DFT results

With PET-OMat-S (machine-learned potential), we obtain for monoclinic YSc7N8 (C2/m) a lowest zone-center optical phonon frequency (negative if imaginary) of 135.9 1/cm.
Calculations on NiZn4 (I4/mmm) with DFT-PBEsol yield a lowest zone-center optical phonon frequency (negative if imaginary) of 73.01 1/cm.
With DFT (r2SCAN), we obtain for α-NiS (P63/mmc) (+3.6% shear strain between [11-20] and [1-100]) a lowest zone-center optical phonon frequency (negative if imaginary) of 85.07 1/cm.
Calculations on trigonal ZrCe2O6 (P-3m1) (+1.6% biaxial strain parallel to (0001)) with DFT-PBE yield a lowest zone-center optical phonon frequency (negative if imaginary) of -50.27 1/cm, an ε_∞ (isotropic average) of 7.409 and an orientationally averaged refractive index in the long-wavelength limit of 2.722.
With PET-OMAD-S (machine-learned potential), we obtain for AlB2-type NbB2 (P6/mmm) (+2.4% biaxial strain in the (0001) plane, other dimensions held) a lowest zone-center optical phonon frequency (negative if imaginary) of 382.9 1/cm.
With MACE-MPA-0 (machine-learned potential), we obtain for hexagonal lithium niobite (P63/mmc) (+2% biaxial strain parallel to (0001)) a lowest zone-center optical phonon frequency (negative if imaginary) of 59.56 1/cm.
With DFT (r2SCAN), we obtain for L12-ordered CuAu3 (+1.5% biaxial strain parallel to (001)) a lowest zone-center optical phonon frequency (negative if imaginary) of 73.24 1/cm.
With SevenNet-l3i5 (machine-learned potential), we obtain for hexagonal AgY6Li (P-6m2) a lowest zone-center optical phonon frequency (negative if imaginary) of -87.45 1/cm.
Calculations on tetragonal aluminium orthophosphate (I-4) with DFT (r2SCAN) yield a lowest zone-center optical phonon frequency (negative if imaginary) of 126.2 1/cm.
Calculations on trigonal ordered Ge0.5Si2Sn0.5C2 (P3m1) with SevenNet-0 (machine-learned potential) yield a lowest zone-center optical phonon frequency (negative if imaginary) of 61.96 1/cm.
Calculations on orthorhombic barium metatitanate (Amm2) (at 3 GPa) with DFT-PBE yield a lowest zone-center optical phonon frequency (negative if imaginary) of -80.14 1/cm, an ε_∞ (isotropic average) of 5.824 and an orientationally averaged refractive index in the long-wavelength limit of 2.413. When BaTiO3 (orthorhombic, Amm2) at ambient pressure is measured, the refractive index is 2.395 (at 589 nm, least principal value). When BaTiO3 (tetragonal perovskite, P4mm) at ambient pressure is measured, the electronic permittivity is 5.3 (single crystal, ellipsometry).
With Stillinger-Weber (force field), we obtain for orthorhombic ordered Cd0.5Zn0.5Se0.5Te0.5 (Pmm2) (-2.4% biaxial strain parallel to (100)) a lowest zone-center optical phonon frequency (negative if imaginary) of 95.40 1/cm.
With PET-OMat-S (machine-learned potential), we obtain for trigonal ordered Ga0.5Al1.5BN3 (P31m) a lowest zone-center optical phonon frequency (negative if imaginary) of 202.4 1/cm.
With DFT (LDA), we obtain for trigonal HfSSe (P3m1) a lowest zone-center optical phonon frequency (negative if imaginary) of 110.1 1/cm.
Calculations on tetragonal Hf2InKO6 (P4/mmm) with DFT-PBEsol yield a lowest zone-center optical phonon frequency (negative if imaginary) of -239.7 1/cm.
With PET-OMAD-S (machine-learned potential), we obtain for rhombohedral ordered Cs0.5Na0.5Cl0.5I0.5 (R3m) a lowest zone-center optical phonon frequency (negative if imaginary) of 50.52 1/cm.
With DFT-PBE, we obtain for wurtzite magnesium telluride a lowest zone-center optical phonon frequency (negative if imaginary) of 39.44 1/cm, an ε_∞ (isotropic average) of 5.540, an orientationally averaged refractive index in the long-wavelength limit of 2.354 and an optical anisotropy Δn (n_e − n_o) of 0.025.
Calculations on rhombohedral FeBi2ScO6 (R3) with SevenNet-l3i5 (machine-learned potential) yield a lowest zone-center optical phonon frequency (negative if imaginary) of 79.27 1/cm.
With DFT (r2SCAN), we obtain for tetragonal lanthanum(III) phosphate (I41/amd) a lowest zone-center optical phonon frequency (negative if imaginary) of 105.7 1/cm.
With PET-OMat-S (machine-learned potential), we obtain for orthorhombic Cu2Ir2RhCo (Pmm2) a lowest zone-center optical phonon frequency (negative if imaginary) of 66.86 1/cm.
Calculations on orthorhombic NiCo4Si10 (Immm) with MACE-MPA-0 (machine-learned potential) yield a lowest zone-center optical phonon frequency (negative if imaginary) of 93.57 1/cm.
With DFT (r2SCAN), we obtain for cubic Ag2LiGe (Fm-3m) (in the LiAg2In lattice) a lowest zone-center optical phonon frequency (negative if imaginary) of 64.50 1/cm.
Calculations on orthorhombic PbSiCSn (Pmm2) with PET-OMAD-S (machine-learned potential) yield a lowest zone-center optical phonon frequency (negative if imaginary) of 54.99 1/cm.
Calculations on rhombohedral ordered In0.5Ga0.5S (R3m) with PET-OMat-S+D3(BJ) (machine-learned potential) yield a lowest zone-center optical phonon frequency (negative if imaginary) of 43.95 1/cm.
Calculations on tetragonal ordered Zr0.5Ti0.5O2 (I-4m2) (ε_[110] = +1%, uniaxial) with SevenNet-l3i5 (machine-learned potential) yield a lowest zone-center optical phonon frequency (negative if imaginary) of -172.7 1/cm.
Calculations on trigonal ordered InSe0.5S0.5 (P-3m1) with DFT (LDA) yield a lowest zone-center optical phonon frequency (negative if imaginary) of 19.62 1/cm.
Calculations on tetragonal AuPt2Fe (P4/mmm) with MACE-MPA-0 (machine-learned potential) (remark: not the ground state) yield a lowest zone-center optical phonon frequency (negative if imaginary) of 91.55 1/cm.
With PET-OMat-S (machine-learned potential), we obtain for tetragonal B2PN (P-4m2) (-0.8% biaxial strain parallel to (001)) a lowest zone-center optical phonon frequency (negative if imaginary) of 394.5 1/cm.
Calculations on tetragonal Ta2CaPbO6 (I-42m) with MACE-MPA-0 (machine-learned potential) yield a lowest zone-center optical phonon frequency (negative if imaginary) of -80.07 1/cm.
With DFT-PBEsol, we obtain for CuPt-ordered GaAlAs2 (R3m) (+0.75% uniaxial strain along [0001]) a lowest zone-center optical phonon frequency (negative if imaginary) of 63.67 1/cm.
Calculations on LiBeAs (P63/mmc) with PET-MAD-S 1.6 (machine-learned potential) yield a lowest zone-center optical phonon frequency (negative if imaginary) of 71.75 1/cm.
Calculations on orthorhombic Ga8Y3 (Immm) with PET-OMat-S (machine-learned potential) yield a lowest zone-center optical phonon frequency (negative if imaginary) of -41.38 1/cm.